Formula  Symmetry  Case  experiment  Method  Remark  ω_max(Γ) [cm^-1]
rhombohedral gallium monosulfide  R3̄m  +2.4% biaxial strain in the (0001) plane, other dimensions held  GaS (3R rhombohedral R-3m): highest zone-centre phonon = 362 cm⁻¹ (film, Raman)  DFT (LDA)  without LO-TO splitting  348
trigonal lanthanum sesquioxide  P3̄m1  -  highest zone-centre phonon = 408 cm⁻¹ (single crystal, Raman spectroscopy)  DFT (LDA)  without LO-TO splitting  448
KLaHf2O6  P4/mmm  -  -  MACE-MPA-0 (machine-learned potential)  without LO-TO splitting  769
trigonal NbSi₃C₄  P3m1  -  -  PET-MAD-S 1.6 (machine-learned potential)  without LO-TO splitting  847
rhombohedral YInB₂N₄  R3m  -  -  PET-OMAD-S+D3(BJ) (machine-learned potential)  without LO-TO splitting  840
trigonal ordered In₀.₅Ga₀.₅S₀.₃₇₅Se₀.₆₂₅  P3m1  -  -  PET-OMat-S+D3(BJ) (machine-learned potential)  without LO-TO splitting  303
cubic NaBaF₃  Pm3̄m  -  -  DFT-PBEsol  without LO-TO splitting  494
tetragonal LiBeAs  P4/nmm  +1.5% biaxial strain in the (110) plane  -  PBEsol+D3(BJ)  without LO-TO splitting  580
ScSr2NbO6  P4/mmm  -  -  DFT-PBEsol  without LO-TO splitting  784
tetragonal NaEuZn₂  P4/mmm  -  -  SevenNet-l3i5 (machine-learned potential)  not the ground state; without LO-TO splitting  131
trigonal CsCu₃S₂  P3̄m1  -4.5% uniaxial strain along [1-100], other dimensions held  -  DFT-PBE  without LO-TO splitting  424
aluminium arsenide  -  on the lattice of AlP  unstrained AlAs (zinc blende, F-43m): highest zone-centre phonon = 363 cm⁻¹ (Raman)  PBE+D3  without LO-TO splitting  405